DFT results

We ran vdW-DF-C09 on CdHgSTe in P3m1 (-0.5% biaxial strain in the (0001) plane) and found that its mean atomic volume is 29.8 Å3/atom.
We ran PBE on trigonal Sr2H3I in P-3m1, no. 164 and found that its mean atomic volume is 20.1 Å3/atom.
We ran PBEsol on half-Heusler LiMgP in F-43m, no. 216 (-0.5% [110] uniaxial strain) and found that its mean atomic volume is 17.7 Å3/atom.
In the lab, NiFe (P4/mmm) shows a volume of 11.49 Å³/atom (diffraction). We ran PBEsol on L10 NiFe in P4/mmm, no. 123 and found that its mean atomic volume is 10.9 Å3/atom.
In the lab, GaN (P63mc) shows a volume of 11.52 Å³/atom (diffraction). We ran PET-OMat-S (machine-learned potential) on rock-salt GaN and found that its mean atomic volume is 9.8 Å3/atom.
Experimentally, Ag (P63/mmc) has a volume of 17.81 Å³/atom (diffraction). We ran r2SCAN on hcp Ag and found that its mean atomic volume is 17.4 Å3/atom.
When tetragonal PbHfO2S in P4/mmm, no. 123 (P = 3 GPa) is calculated with LDA, the mean atomic volume is 16.3 Å3/atom.
When rhombohedral CoNi2Cu2 in R-3m, no. 166 is calculated with EAM (force field), the mean atomic volume is 11.3 Å3/atom.
When rhombohedral ordered Ge1.5Si1.5N4 in R3, no. 146 (under biaxial strain of +1.5% in the (0001) plane) is calculated with PBE, the mean atomic volume is 10.9 Å3/atom.
When tetragonal Ga3NAs2 in I-4m2, no. 119 is calculated with r2SCAN, the mean atomic volume is 18.4 Å3/atom.
We ran MACE-MPA-0 (machine-learned potential) on monoclinic AlGa3P3As in Cm, no. 8 and found that its mean atomic volume is 21.5 Å3/atom.
When unstrained AgTaO3 (R3c) is measured, the volume is 12.10 Å³/atom (diffraction). When cubic perovskite AgTaO3 (under biaxial strain of -2% in the (001) plane) is calculated with r2SCAN, the mean atomic volume is 12.1 Å3/atom.
Experimentally, unstrained LiFeP2O7 (P21) has a volume of 11.51 Å³/atom (diffraction). We ran SevenNet-l3i5 (machine-learned potential) on monoclinic LiFeP2O7 in P21, no. 4 (-1% [001] uniaxial strain) (remark: not the ground state) and found that its mean atomic volume is 12.2 Å3/atom.
We ran MACE-MPA-0 (machine-learned potential) on trigonal GaScBN3 in P3m1, no. 156 and found that its mean atomic volume is 10.5 Å3/atom.
We ran rev-vdW-DF2 on MoReS3Se in Pmm2 and found that its mean atomic volume is 18.2 Å3/atom.
When orthorhombic ordered PdIn0.5Al1.5 in Fmm2, no. 42 is calculated with PET-OMat-S (machine-learned potential), the mean atomic volume is 17.6 Å3/atom.
We ran optB88-vdW on Au3Ag4In5 in Cm (-1.5% biaxial strain in the (010) plane) and found that its mean atomic volume is 20.8 Å3/atom.
Experimentally, LaBr3 (P63/m) has a volume of 30.98 Å³/atom (diffraction). We ran PET-MAD-S 1.6 (machine-learned potential) on hexagonal LaBr3 in P63/m, no. 176 and found that its mean atomic volume is 31.5 Å3/atom.
Experiment gives WS2 (P63/mmc) at ambient pressure a volume of 17.68 Å³/atom (diffraction). When 2H-WS2 in P63/mmc (at 0.5 GPa) is calculated with LDA, the mean atomic volume is 16.8 Å3/atom.
We ran PBE on tetragonal Al2NP in P-4m2, no. 115 and found that its mean atomic volume is 15.1 Å3/atom.
When monoclinic NbTi5C2N2 in C2, no. 5 is calculated with MACE-MPA-0 (machine-learned potential), the mean atomic volume is 11.8 Å3/atom.
When zinc-blende GaBi (+1% [110] uniaxial strain) is calculated with PBEsol+SOC, the mean atomic volume is 32.4 Å3/atom.
When Cu2TeSe in P-6m2 (-1% biaxial strain in the (0001) plane) is calculated with PBE, the mean atomic volume is 18.9 Å3/atom.
We ran PBE on tetragonal CaMgNb2P4 in P4/mmm, no. 123 and found that its mean atomic volume is 18.0 Å3/atom.
We ran LDA on rhombohedral ordered InAs0.25Sb0.75 in R3m, no. 160 and found that its mean atomic volume is 32.2 Å3/atom.
When rhombohedral ZnSiN2 in R3m, no. 160 (under biaxial strain of +2.4% in the (0001) plane) is calculated with PET-OMat-S+D3(BJ) (machine-learned potential), the mean atomic volume is 10.9 Å3/atom.
We ran PBE on orthorhombic SnWO5 in Pmn21, no. 31 and found that its mean atomic volume is 14.5 Å3/atom.
When tetragonal MgLaYO4 in I4mm, no. 107 is calculated with PBEsol, the mean atomic volume is 12.6 Å3/atom.
When monoclinic WMoS2Se2 in Cm, no. 8 (under biaxial strain of +0.5% in the (100) plane) is calculated with PET-MAD-S 1.6+D3(BJ) (machine-learned potential), the mean atomic volume is 19.5 Å3/atom.
When ZrTiCo2Sb2 in P-4m2 is calculated with PBEsol, the mean atomic volume is 17.4 Å3/atom.
When rhombohedral ordered In0.2Ga0.8Sb in R3m, no. 160 (-1.5% [0001] uniaxial strain) is calculated with PET-OMat-S (machine-learned potential), the mean atomic volume is 31.0 Å3/atom.
When CdZnO2 in P3m1 (-1% biaxial strain in the (0001) plane) is calculated with MACE-MPA-0+D3(BJ) (machine-learned potential), the mean atomic volume is 14.1 Å3/atom.